Simulation summary

We ran r²SCAN+D3 on BiMnO3 (space group C2/c) and found that its formation energy is -1.72 eV/atom.
When Y3Fe5O12 (space group Ia-3d) is calculated with GGA-PBEsol, the formation energy is -2.21 eV/atom. Measurements on it find a formation enthalpy of -4980 kJ/mol (cubic garnet, powder, 298 K, oxide melt drop solution calorimetry).
When CsErZnTe3 (space group Cmcm) is calculated with MS2, the formation energy is -1.12 eV/atom.
We ran HSE on K3GdF6 (space group P21/c, no. 14) and found that its formation energy is -3.41 eV/atom.
We ran rev-vdW-DF2 on InSb2Se4Br (space group C2/m, no. 12) and found that its formation energy is -0.42 eV/atom.
When Cd2SnO4 (dicadmium stannate) (space group Pbam, no. 55) is calculated with optB86b-vdW, the formation energy is -1.48 eV/atom.
When Sc2Al (space group P63/mmc) is calculated with r²SCAN0, the formation energy is -0.38 eV/atom.
We ran HSE on BeBr2 (beryllium dibromide) (space group Ibam, no. 72) and found that its formation energy is -1.17 eV/atom. As measured, BeBr2 (Ibam) has a formation enthalpy of -1.28 eV/atom (298 K).